formula & space group & case & theory & remark & magnetization M [μB/atom] & measured \\
\hline
alpha-BiFeO3 & - & P = 7.5 GPa & PBEsol & - & 0.0 & BiFeO3 (perovskite): saturation moment per atom 0.01 μB (in a saturating field, 5 K, weak ferromagnetism of canted antiferromagnet, epitaxial film, SQUID magnetometry) \\
Mn2Fe3Co3 intermetallic & Pmm2 & uniaxial [100] strain of +3.6% & PBE & doubtful & 0.4 & - \\
lithium iron nitride Li3FeN2 & Ibam & P = 12 GPa & RPBE & - & 0.1 & - \\
CdCl2-type NiCl2 & - & under biaxial strain of -4.5% in the (0001) plane, other dimensions fixed & LDA & - & 0.7 & - \\
Li6EuAl6 intermetallic & C2/m & - & PBE+U & - & 0.0 & - \\
cesium nickel cadmium oxide Cs6NiCdO2 & P-6m2 & (10-10) in-plane biaxial strain of -1% & PBEsol & - & 0.1 & - \\
silver chromium manganese oxide AgCrMn3O8 & C2/m & - & HSE06 & - & 0.0 & - \\
yttrium manganese oxide Y4Mn9O17 & P1 & - & r2SCAN & - & 0.2 & - \\
molybdenum rhenium telluride MoReTe4 & P-6m2 & P = 0.5 GPa & LDA & - & 0.0 & - \\
bismuth ruthenium iron oxide Bi2RuFeO6 & R3 & (11-20) in-plane biaxial strain of -2% & PBEsol & - & 0.4 & - \\
strontium iridium palladium oxide Sr2IrPdO6 & I4/m & fixed Sr2IrNiO6 cell & PBE & - & 0.2 & - \\
Ni2In-type MnCoSi & - & fixed MnCoGe cell & LDA & - & 0.8 & - \\
L12 MnPt3 & Pm-3m & - & LDA & - & 1.0 & saturation moment per atom 1.01 μB \\
Sb2FeAlO6 & C2/m & - & r2SCAN & doubtful & 0.2 & - \\
MnFe2Ni9 & P4/mmm & - & LDA (VWN) & - & 1.2 & - \\
cobalt chromium chloride CoCrCl6 & - & two-dimensional crystal, uniaxial ε = +1% along the shortest lattice translation & LDA & - & 0.4 & - \\
magnesium manganese germanide MgMnGe & P4/nmm & uniaxial [001] strain of -0.75% & WC & - & 0.7 & - \\
CoCu intermetallic & P-6m2 & (11-20) in-plane biaxial strain of -1.6% & PBEsol & - & 0.8 & - \\
MnFePd6 & P4/mmm & on the lattice of MnFeNi6 & WC & - & 1.0 & - \\
BaSb2Co2O7 & C2 & - & r2SCAN & - & 0.0 & - \\
CoNiZnSn & P4mm & +1.2% biaxial strain in the (001) plane & LDA & - & 0.1 & - \\
strontium ruthenium niobium oxide Sr2RuNbO6 & P4/mmm & uniaxial strain ∥ [110]: +2%, transverse dimensions constant & PW91 & - & 0.1 & - \\
layered Li2MnO3 & C2/m & (001) in-plane biaxial strain of +3% & vdW-DF & - & 0.0 & - \\
calcium copper vanadium oxide CaCuV4O12 & P-1 & (001) in-plane biaxial strain of +1.5% & PBE & - & 0.1 & - \\